DFT results

* W2B3(100) surface (space group Imm2), slab thickness = 9.1 Å: N12 D(E) averaged from about 0.2 eV below to about 0.2 eV above EF 0.311 states/eV per atom
* Pd7ZnAs2Te2 (space group I4/mmm), neutral Te-on-As antisite defect (Te_As), vs. pure elements, 24 atoms/cell: vdW-DF-C09 (remark: doubtful: it includes the strain energy of another functional's geometry) formation energy E_f 0.05 eV
* CdHg3Te4 (space group Pmn21), Sb dopant on a Te site (Sb_Te) (site 2 of 3), 1 of 16 replaced: PET-OMAD-S (machine-learned potential) substitutional energy 0.84 eV
* AuAg4Al(010) surface (space group Cmmm), slab thickness = 12.5 Å: r2SCAN+SOC D(E) averaged from about 0.2 eV below to about 0.2 eV above EF 0.304 states/eV per atom
* scheelite scandium orthovanadate, Al dopant on a vanadium site (Al_V), 1 of 8 replaced: MS0 calculated widest gap in the density of states around EF 2.131 eV, calculated gap between the highest occupied and lowest unoccupied levels 0.000 eV; vs expt.: undoped ScVO4 (I41/amd): optical gap = 3.49 eV (77 K, lowest band of the luminescence excitation spectrum)
* Sc3Co2In4 (space group P-6), Rh dopant on a Co site (Rh_Co) (6-fold site), 1 of 6 replaced: SOGGA11 D(E) averaged from about 0.4 eV below to about 0.4 eV above EF 0.600 states/eV per atom, spin polarisation of the electronic states near the Fermi level -8.93 %, net spin magnetisation per cell 0.762 μB, highest spin moment of any atom 0.583 μB
* Nb4Ru5Co(110) surface (space group C2/m), slab thickness = 11.9 Å: HSE calculated band-gap energy 0.00 eV
* Ag5AuCu10 (space group Immm): r²SCAN D(E) averaged from about 0.4 eV below to about 0.4 eV above EF 0.264 states/eV per atom, mixing enthalpy with respect to Cmmm Au3Cu5 and Cmmm Ag3Cu5 -0.790 meV per atom
* NaSrLaF6 (space group P3): SevenNet-0 (machine-learned potential) elastic stiffness c44 34.99 GPa, polycrystalline Poisson's ratio ν (Hill average) 0.283
* Os2O2BrCl3 (space group C2): r2SCAN+D3(BJ) ρ_calc 6.496 g/cc, average nearest-neighbor distance 2.140 Å, lattice parameter a 5.188 Å, b-axis lattice constant 11.37 Å, c-axis lattice parameter 5.191 Å, angle between the a and c axes of the conventional cell 91.06 °
* CaCoGa4 (space group P21/m), Ni dopant on a Co site (Ni_Co), 1 of 4 replaced: r²SCAN D(E) averaged from about 0.4 eV below to about 0.4 eV above EF 0.429 states/eV per atom
* Mg2Au4CuSn (space group R-3m), neutral Mg-on-Sn antisite defect (Mg_Sn), vs. pure elements, 32 atoms/cell: GGA-PBEsol formation energy E_f -0.93 eV
* β-dialuminium titanium pentaoxide (space group Cmcm), Mn dopant on a Ti site (Mn_Ti), 1 of 6 replaced: GGA-PBEsol net spin magnetisation per cell 3 μB, highest spin moment of any atom 2.428 μB
* HgAl2Te2Se2 (space group P1): vdW-DF3-opt1 me* 0.15 mₑ
* rhombohedral LaGaO3 (space group R-3c), neutral Ga vacancy, 30-atom cell: r2SCAN0 calculated widest gap in the density of states around EF 4.239 eV, calculated gap between the highest occupied and lowest unoccupied levels 0.000 eV, net spin magnetisation per cell 3 μB, highest spin moment of any atom 0.446 μB; vs expt.: undoped LaGaO3 (Pnma): band gap = 4.4 eV
* β-PdCu, Ti dopant on a Cu site (Ti_Cu), 1 of 16 replaced: r²SCAN lattice parameter a 2.986 Å, average of the 8 shortest interatomic distances from the doping site 2.574 Å, volume change per atom 0.679 %
* Ta2Mn(001) surface (space group I4/mmm), slab thickness = 14.5 Å: GGA-PBEsol WF 4.43 eV
* WCo2Ni(100) surface (space group I4/mmm), slab thickness = 5.4 Å: r2SCAN+rVV10 WF 4.87 eV
* ScHfN2(11-20) surface (space group R-3m), slab thickness = 9.5 Å: GGA-PBEsol D(E) averaged from about 0.2 eV below to about 0.2 eV above EF 0.450 states/eV per atom
* CsVS3 (space group P-1), (100) surface, 10.3 Å film: r²SCAN (remark: doubtful) VBM depth below vacuum 4.18 eV
* Chevrel-phase SrMo6Se8: HISS D(E) averaged from about 0.4 eV below to about 0.4 eV above EF 0.311 states/eV per atom
* SrZn2In (space group R3m), (11-20) surface, 8.8 Å film: r²SCAN surface energy per unit area 0.75 J m-2
* Ag2In2STe3 (space group C2), Bi substituting for S, 1 in 4: r²SCAN lattice parameter a 14.13 Å, b-axis lattice constant 6.406 Å, c-axis lattice parameter 6.340 Å, average of the 4 shortest interatomic distances from the doping site 2.847 Å, volume change per atom 2.147 %
* MoCo3Al2 (space group P4/mmm), (110) surface, 9.7 Å film: rVV10 WF 4.85 eV